1. HfVS₄, two-dimensional crystal, strained +1% along both in-plane axes: DFT-PBEsol theoretical band gap 0.00 eV
2. ScFeGe (P6̄2m), antiferromagnetic order between adjacent (0001) planes: DFT-PBE density 5.945 g/cm³, mean distance to the nearest neighbour 2.582 Å
3. TaRuIrCo (Pmmm): RPBE volume 14.3 Å³ per atom
4. AlNbO₄ (aluminium niobate) (P4̄m2): DFT-PBEsol (remark: doubtful) mean electron mass 0.69 electron masses
5. Pb₂SnZrO₆ (P4/mmm): DFT (LDA) mean electron mass 0.28 electron masses
6. Ta2VC3 (C2/c), +1.12% shear strain between [100] and [010]: rSCAN density of states within about 0.4 eV of the Fermi level 0.424 states/eV per atom
7. CdZn₃S₃Se (Cm): DFT (LDA) (remark: doubtful: it includes the strain energy of another functional's geometry) energy of formation -0.74 eV per atom
8. Cu₂AlGaO₄ (P3̄m1): DFT-PBE elastic constant C33 482.6 GPa, elastic constant C44 34.38 GPa, Poisson's ratio (Hill average) 0.316, longitudinal speed of sound in a polycrystal 6.771 km/s, transverse speed of sound in a polycrystal 3.512 km/s, elastic Debye temperature 529.5 K
9. HfPtS₂Te₂ (Pm), under biaxial strain of -1% in the (001) plane: DFT-PBE density of states within about 0.2 eV of the Fermi level 0.185 states/eV per atom
10. NaCuH2Se2 (C2): DFT-PBEsol lowest optical phonon at the zone centre (negative if imaginary) 61.02 cm⁻¹, mean electronic relative permittivity 4.238
11. ordered In₀.₇₅Ga₀.₂₅Te (I422): HSEsol theoretical band gap 0.48 eV
12. InS (indium(II) sulfide), two-dimensional crystal, strained +1.5% along both in-plane axes: PET-OMat-S (machine-learned potential) energy relative to the unstrained cell 3.405 meV/atom, mean in-plane stress, positive in tension 1.058 N/m
13. ordered W₀.₅Mo₀.₅S₂ (P6̄m2), (0001) plane strained biaxially by +3%, remaining dimensions unchanged: PBE+D3(BJ) energy relative to the unstrained cell 26.32 meV/atom, mean in-plane stress, positive in tension 7.896 GPa
14. TaTiN2 (P-6): PET-OMAD-S (machine-learned potential) elastic constant C44 164.5 GPa, Poisson's ratio (Hill average) 0.264, longitudinal speed of sound in a polycrystal 6.922 km/s, transverse speed of sound in a polycrystal 3.920 km/s, elastic Debye temperature 586.9 K
15. sphene (calcium titanosilicate) (C2/c): DFT-PBEsol shortest distance from O to its first shell of neighbours 1.650 Å, longest distance from O to its first shell of neighbours 1.866 Å
16. orthorhombic BaBr2 (Pnma): DFT-PBE density 4.640 g/cm³, mean distance to the nearest neighbour 3.299 Å, lattice constant a 8.363 Å, lattice constant b 5.061 Å, lattice constant c 10.05 Å, mean distance from the Br site to its first shell of neighbours 3.335 Å [experimental value: density 4.781 g/cm³ (C23), a = 8.276, b = 4.956, c = 9.919 Å (quoted from Brackett et al., on the paper's own axes)]